Calculated properties

r²SCAN predicts that a neutral Ta-on-Al antisite (site 1 of 6) in intermetallic Ti2TaNbAl12 (Pmmm) (32-atom cell) has a density of states N(E) averaged over approximately E_F ± 0.4 eV of 0.297 states/eV per atom.

When CeCu2Ge2 (I4/mmm) is measured, the ordered moment is 1.04 μB (tetragonal, single crystal, for Ce, 1.5 K, neutron diffraction). GGA-PBEsol gives CeCu2Ge2 (cerium copper germanide) (I4/mmm) a density of states N(E) averaged over approximately E_F ± 0.4 eV of 1.156 states/eV per atom, a spin polarisation of the electronic states near the Fermi level of 41.92 % and a max. atomic spin moment m_s of 0.398 μB.

GGA-PBEsol gives Y at the La position in AuCu3-type LaSn3 (1 in 8) a density of states N(E) averaged over approximately E_F ± 0.4 eV of 0.558 states/eV per atom.

SCAN predicts that TaMoPt4Si6 (tantalum molybdenum platinum silicide) (Pm) has a density of states N(E) averaged over approximately E_F ± 0.4 eV of 0.217 states/eV per atom.

r²SCAN predicts that Nb substituting for Ta (next to 4 Mo, 5 Ta and 5 W) in Ta2W2Mo (I4mm) (under +3% of biaxial strain in the (001) plane, 10% Nb) has a density of states N(E) averaged over approximately E_F ± 0.4 eV of 0.568 states/eV per atom.

GGA-PBE gives RuPd2NiGe2 (ruthenium palladium nickel germanide) (P-4m2) a density of states N(E) averaged over approximately E_F ± 0.4 eV of 0.716 states/eV per atom.

GGA-PBEsol predicts that a neutral interstitial O atom in C2 Nb1 Si1 (R3m) (28-atom cell) has a density of states N(E) averaged over approximately E_F ± 0.4 eV of 0.388 states/eV per atom.

r²SCAN gives a neutral Ge-on-Si antisite in ordered Si0.5Ge0.5 (C2/c) (32-atom cell) a density of states N(E) averaged over approximately E_F ± 0.4 eV of 0.127 states/eV per atom.

GGA-PBE predicts that intermetallic Ti3Fe5 (Im-3m) has a density of states N(E) averaged over approximately E_F ± 0.4 eV of 0.676 states/eV per atom, a spin polarisation of the electronic states near the Fermi level of 21.28 % and a max. atomic spin moment m_s of 2.411 μB.

GGA-PBEsol predicts that the neutral Si vacancy (next to 4 Sn) in ordered Sn0.6Si0.4 (R-3m) (30-atom cell) has a density of states N(E) averaged over approximately E_F ± 0.4 eV of 0.229 states/eV per atom.

GGA-PBEsol predicts that VFeCoSi (vanadium iron cobalt silicide) (F-43m) has a density of states N(E) averaged over approximately E_F ± 0.4 eV of 0.689 states/eV per atom, a spin polarisation of the electronic states near the Fermi level of 60.03 % and a max. atomic spin moment m_s of 1.048 μB.

r2SCAN+D3(BJ) gives a neutral Cu vacancy in CuC2N2S2 (P-1) (28-atom cell) a density of states N(E) averaged over approximately E_F ± 0.4 eV of 0.298 states/eV per atom.

GGA-PBEsol predicts that the neutral Al vacancy in C16 Al2Cu (24-atom cell) has a density of states N(E) averaged over approximately E_F ± 0.4 eV of 0.372 states/eV per atom.

r²SCAN predicts that Pt3IrSi4 (platinum iridium silicide) (Cm) has a density of states N(E) averaged over approximately E_F ± 0.4 eV of 0.214 states/eV per atom.

DFT-LDA gives Ga1 Ge2 Sb1 Te5 (P3m1) (remark: doubtful: the average over energy may be far from the value at the Fermi level itself, and can even change the other way) a density of states N(E) averaged over approximately E_F ± 0.4 eV of 0.349 states/eV per atom.

GGA-PBE predicts that intermetallic CoCuGa3 (P3m1) has a density of states N(E) averaged over approximately E_F ± 0.4 eV of 0.345 states/eV per atom.